We ran DFT-LDA on BaWO$_3$ (space group Pm$\bar{3}$m) and found that its VRH Poisson's ratio is 0.288, its polycrystalline longitudinal elastic wave velocity v$_l$ is 6.283 km s⁻¹, its polycrystalline transverse sound velocity is 3.430 km s⁻¹ and its Debye temperature from elastic constants is 487.1 K.
We ran r²SCAN on B3PSb2 (space group P3m1) and found that its directionally averaged hole effective mass (harmonic mean) is 0.220 m_0.
We ran GFN1-xTB (tight binding) on Al$_3$P$_2$As (space group P3m1) (-1.2% biaxial strain parallel to (0001)) and found that its energy difference ΔE with respect to the unstrained lattice is 2.949 meV atom⁻¹ and its half-trace of the in-plane stress tensor (compression negative) is -1.871 GPa.
When InBP$_2$ (space group P3m1) is calculated with revPBE, the mean density of states in a window of roughly ±0.2 eV centred on E$_F$ is 0.079 states/eV per atom.
We ran GGA-PBE on aluminium nitride (AlN) (-4.5% biaxial strain parallel to (11$\bar{2}$0)) and found that its unit-cell edge length a is 3.053 Å, its unit-cell edge length c is 4.791 Å, its density is 3.388 g cm⁻³, its mean nearest-neighbour (NN) spacing is 1.863 Å, its shortest Al–X distance (X in the first shell) is 1.863 Å and its distance from Al to its farthest first-shell neighbor is 1.880 Å. Experimentally, unstrained AlN (P63mc) has a = 3.112, c = 4.982 Å (300 K). Experimentally, unstrained AlN (hexagonal, P63mc) has a density of 3.26 g/cm³ (theoretical).
We ran GGA-PBE on Al$_2$AsSb (space group P$\bar{4}$m2) and found that its polycrystalline transverse sound velocity is 2.921 km s⁻¹ and its Debye temperature from elastic constants is 323.0 K.
We ran MACE-MPA-0 (machine-learned potential) on MgCu$_5$O$_6$ (space group P3m1) and found that its second-order elastic constant C$_{44}$ is 17.98 GPa, its VRH Poisson's ratio is 0.430, its polycrystalline longitudinal elastic wave velocity v$_l$ is 5.445 km s⁻¹, its polycrystalline transverse sound velocity is 1.904 km s⁻¹ and its Debye temperature from elastic constants is 283.9 K.
When ScGaInAlO$_6$ (space group Cm) (-0.8% uniaxial deformation along [010]) is calculated with GGA-PBE, the computed min. direct gap is 3.099 eV.
We ran GGA-PBE on MnCoNi$_2$ (space group Pmmm) (+0.75% uniaxial deformation along [010]) and found that its mean density of states in a window of roughly ±0.2 eV centred on E$_F$ is 0.925 states/eV per atom, its Fermi-surface average of v$_F$ is 2.681 10⁵ m/s, its near-E$_F$ spin polarization is -23.04 %, its max. atomic spin moment m$_s$ is 3.179 Bohr magnetons, its energy difference ΔE with respect to the unstrained lattice is 0.359 meV atom⁻¹ and its applied uniaxial stress (σ > 0 for tension) is 1.175 GPa.
When In3Na5O4 (space group Pmm2) is calculated with GGA-PBE, the ΔH$_f$ is -1.02 eV atom⁻¹.
When Ag$_4$ClI$_3$ (space group P3m1) (applied [1$\bar{1}$00]–[0001] shear of +4.5%) is calculated with PBE+D3(BJ), the mean nearest-neighbour (NN) spacing is 2.778 Å, the shortest I–X distance (X in the first shell) is 2.773 Å and the distance from I to its farthest first-shell neighbor is 3.048 Å.
When Ga2AlAs3 (space group Imm2) (-0.8% uniaxial strain along [010]) is calculated with GGA-PBEsol (remark: without LO-TO splitting), the highest optical phonon frequency at Γ is 358 cm^-1.
When Cs$_2$ClBr (space group P4/mmm) (+3% biaxial strain parallel to (001)) is calculated with PBEsol+D3(BJ), the CBM effective mass is 0.35 m_0.
When YGa$_2$AlN$_4$ (space group Pm) is calculated with PET-MAD-S 1.6 (machine-learned potential), the frequency of the lowest Γ-point optical mode (negative values denote imaginary frequencies) is 126.4 cm^-1.
We ran RPBE on LuGaAl$_2$O$_6$ (space group R3) and found that its directionally averaged hole effective mass (harmonic mean) is 3.073 m_0.
When MnNiS$_2$ (space group R3m) is calculated with DFT-LDA (remark: not the ground state), the magnetization M is 0.48 μB/atom.
When Ge$_8$SSe$_7$ (space group Cm) (+0.8% biaxial strain parallel to (001)) is calculated with DFT-LDA (remark: doubtful), the CBM effective mass is 0.22 m_0.
We ran r2SCAN+rVV10 on lithium metagallate (LiGaO$_2$) (space group P4mm) and found that its volume per atom is 12.9 A^3/atom. Experimentally, LiGaO2 (Pna21) has a volume of 10.75 Å³/atom (diffraction).
We ran GGA-PBE on TiCoMoAl (space group F$\bar{4}$3m) (lattice parameters set to TiWMoAl values) and found that its magnetization M is 0.80 μB/atom.
When GaAl$_3$AsSb$_3$ (space group Cm) is calculated with HSE06@PBE, the computed min. direct gap is 1.025 eV.
When Ga$_2$Al$_3$P$_2$As$_3$ (space group Imm2) (-1% biaxial strain parallel to (100)) is calculated with GGA-PBE, the computed band gap E$_g$ is 1.37 eV.
We ran GGA-PBEsol on VCd$_2$Ge (space group P4/mmm) and found that its ΔH$_f$ is 0.20 eV atom⁻¹.
When Sc2GeSiO7 (space group Cm) is calculated with SevenNet-0 (machine-learned potential), the frequency of the lowest Γ-point optical mode (negative values denote imaginary frequencies) is 91.31 cm^-1.
We ran GGA-PBEsol on BaPtSb (space group P$\bar{6}$m2) and found that its frequency of the lowest Γ-point optical mode (negative values denote imaginary frequencies) is 56.66 cm^-1.
When Ca$_2$BiTaO$_6$ (space group P2$_1$/c) is calculated with GGA-PBE, the computed band gap E$_g$ is 0.69 eV.
We ran PBE+D3(BJ) on indium monoantimonide (InSb) (space group P4/nmm) (lattice parameters set to InBi values) (remark: doubtful) and found that its density of states at the Fermi level is 0.319 states/eV per atom and its Fermi-surface average of v$_F$ is 5.674 10⁵ m/s.
We ran GW (G₀W₀@PBE) on SnHfO$_4$ (space group Cmmm) and found that its computed min. direct gap is 3.694 eV.
When CoNiCu (space group I4mm) (-0.5% uniaxial deformation along [110]) is calculated with PET-OMat-S (machine-learned potential), the volume per atom is 11.1 A^3/atom.
We ran rev-vdW-DF2 on ZrAlInC (space group P-6m2) (remark: doubtful: it includes the strain energy of another functional's geometry) and found that its ΔH$_f$ is -0.31 eV atom⁻¹.
When PbZr$_3$O$_4$F$_6$ (space group Fm$\bar{3}$m) (at a pressure of 16 GPa) is calculated with GGA-PBEsol, the computed min. direct gap is 3.306 eV.
We ran GGA-PBEsol on YCuSe$_2$ (space group P2$_1$/c) and found that its ΔH$_f$ is -1.26 eV atom⁻¹.
When cubic cesium cadmium trichloride is calculated with DFT-LDA, the volume per atom is 26.6 A^3/atom. Measurements on CsCdCl3 (Pm-3m) find a volume of 28.12 Å³/atom (diffraction).